Crystal; Space group; experiment; Functional; Bulk modulus [GPa]
BaMo3Te3; P63/m; -; r2SCAN+rVV10; 56
Hf2Te; C2/m; -; r2SCAN meta-GGA; 85
β-TeO2; Pbca; bulk modulus 51.3 GPa (orthorhombic); r2SCAN meta-GGA; 28
NiMnSn2O6; R-3; -; r2SCAN+U; 171
LaCoO3; P21/m; LaCoO3 (R-3c): bulk modulus 134 GPa (powder, 120 K, neutron diffraction to 6 GPa); r2SCAN+U; 157
Mg2ScAlO5; Cmcm; -; r2SCAN meta-GGA; 190
NiHf7O16; C2/c; -; r2SCAN meta-GGA; 148
ordered Rb0.5Na0.5CaI3; C2/m; -; r2SCAN+rVV10; 13
Ti6TaZn3Ga18; R-3; -; r2SCAN meta-GGA; 114
Zr3CN2; P63/mmc; -; r2SCAN meta-GGA; 252
Ti5Re21Si3; R3m; -; r2SCAN meta-GGA; 311
Zr8O3N; C2/m; -; r2SCAN meta-GGA; 171
Ga2Ge2O7; Fd-3m; -; DFT (PBEsol); 218
BiSc3Ge6Te12; P-1; -; r2SCAN meta-GGA; 30
wolframite InTaO4; -; bulk modulus 179 GPa (powder, X-ray diffraction under pressure); r2SCAN meta-GGA; 190
YAu4In5Sn2; P-42m; -; DFT (PBEsol); 75
Sc2HfFe5Co; R-3m; -; r2SCAN meta-GGA; 134
CuZn2GaTe4; Pc; -; r2SCAN meta-GGA; 52
Fe2Ga5N7; Imm2; -; r2SCAN meta-GGA; 190
UHf3C4; R-3m; -; r2SCAN meta-GGA; 227
Ba2SF2; P-3m1; -; r2SCAN meta-GGA; 52
KMg2Be5P5; P63/mmc; -; r2SCAN+rVV10; 66
Cs7SiAs7SeS14; P1; -; r2SCAN+rVV10; 14
Li16Zn8Al16Se39; P1; -; r2SCAN+rVV10; 43
LiNiBi; P-62m; -; r2SCAN meta-GGA; 69
Mn2TiSi; Fm-3m; -; r2SCAN meta-GGA; 215
La2AlMoO6; P21/c; -; r2SCAN+U; 183
KSc3O5; C2/m; -; r2SCAN+rVV10; 103
Li6MgTe4; R-3m; -; r2SCAN+rVV10; 32
cubic pyrochlore Tb2Ge2O7; -; -; r2SCAN+rVV10; 223
Ba5Ta2O9I2; P63/mmc; -; r2SCAN meta-GGA; 41
Ti8Al2SbN4; Pmm2; -; r2SCAN meta-GGA; 147